{"compound": "AuLa3N3", "space_group": "P4/mmm, No. 123", "method": "HSEsol", "density of electronic states g(E) within roughly 0.2 eV on either side of the Fermi level [states/eV per atom]": 0.220}
{"compound": "3R-tantalum diselenide", "space_group": "R3m, No. 160", "system": "at 6 GPa", "method": "BEEF-vdW", "lowest zone-center optical phonon frequency (negative if imaginary) [cm-1]": 142.8}
{"compound": "Ga2AgW", "space_group": "P4/mmm, No. 123", "method": "r²SCAN", "cell volume per atom [Å³/atom]": 15.6}
{"compound": "Sn2In7", "space_group": "P-31m, No. 162", "system": "biaxially strained by +0.8% in the (11-20) plane", "method": "GGA-PBEsol", "lowest zone-center optical phonon frequency (negative if imaginary) [cm-1]": 30.77}
{"compound": "Sr2Pd2SbAs", "space_group": "C2/m", "method": "r²SCAN", "cell volume per atom [Å³/atom]": 25.6}
{"compound": "B5N4As", "space_group": "I-4", "method": "HSE06", "remark": "doubtful", "electron effective mass m* [m_0]": 0.34}
{"compound": "CaAlAg4", "space_group": "F-43m", "method": "rSCAN", "E_form [eV per atom]": -0.11}
{"compound": "LaCo2As2", "space_group": "Fmmm", "method": "HSE12s", "density of electronic states g(E) within roughly 0.4 eV on either side of the Fermi level [states/eV per atom]": 0.281, "spin polarisation near the Fermi level [%]": 5.28, "largest atomic spin magnetic moment [Bohr magnetons]": 2.025}
{"compound": "Hf5Zn", "space_group": "P-62m", "method": "PET-OMAD-S (machine-learned potential)", "E_form [eV per atom]": -0.01}
{"compound": "In4P3Sb", "space_group": "R3m", "method": "PET-OMat-S (machine-learned potential)", "lowest zone-center optical phonon frequency (negative if imaginary) [cm-1]": 18.70, "Tr(κL)/3 at 300 K [W/(m·K)]": 7.600, "lattice contribution to the thermal conductivity normal to the c axis at 300 K [W/(m·K)]": 9.167, "κph ∥ c at 300 K [W/(m·K)]": 4.464, "mean κ_lat of the monoisotopic crystal at T = 300 K [W/(m·K)]": 7.623}
{"compound": "NaH2I", "space_group": "Pmmn, No. 59", "method": "r2SCAN+D3(BJ)", "E_form [eV per atom]": -0.80}
{"compound": "CrAsS4", "space_group": "C2/m, No. 12", "method": "rVV10", "E_form [eV per atom]": -0.41}
{"compound": "SnRh3", "space_group": "I4/mmm, No. 139", "system": "biaxially strained by -3% in the (100) plane, cell otherwise fixed", "method": "r²SCAN", "lowest zone-center optical phonon frequency (negative if imaginary) [cm-1]": 158.9}
{"compound": "Pd2Na", "space_group": "Fd-3m, No. 227", "method": "r2SCAN+SOC", "cell volume per atom [Å³/atom]": 17.7}
{"compound": "hcp Au", "space_group": "P63/mmc", "measured": "volume = 17.77 Å³/atom (diffraction)", "method": "HSE06", "cell volume per atom [Å³/atom]": 17.6}
{"compound": "Nb5Ti", "space_group": "Cmmm, No. 65", "system": "at 7.5 GPa", "method": "HSE06", "density of electronic states g(E) within roughly 0.2 eV on either side of the Fermi level [states/eV per atom]": 1.067}